Within DFT-r2SCAN, trigonal Cu$_{4}$NaS$_{4}$ (space group P$\bar{3}$m1) is found to have a mean atomic volume of 17 Å³ per atom.
hexagonal Al$_{3}$Ni$_{2}$Pa (space group P6/mmm) was studied in DFT-r2SCAN, where its mean atomic volume equals 16 Å³ per atom.
MgZrRu2 (space group Fm-3m) was studied in DFT-PBE, where its mean atomic volume equals 16 Å³ per atom.
Sr2AsCl (space group R-3m) was studied in HSEsol, where its mean atomic volume equals 30 Å³ per atom.
B1 KF was studied in DFT-HSE06, where its mean atomic volume equals 19 Å³ per atom. When it is measured, the volume is 19.11 Å³/atom (diffraction).
Within DFT-r2SCAN, tetragonal LuB$_{2}$C$_{2}$ (space group I4/mcm) is found to have a mean atomic volume of 10 Å³ per atom. In the lab, LuB2C2 (P4/mbm) shows a volume of 9.76 Å³/atom (diffraction).
Within r2SCAN+U, monoclinic FeTiO$_{5}$P (space group C2/m) is found to have a mean atomic volume of 12 Å³ per atom.
Within r2SCAN+U, cubic VZnCs$_{2}$F$_{6}$ (space group Fm$\bar{3}$m) is found to have a mean atomic volume of 15 Å³ per atom.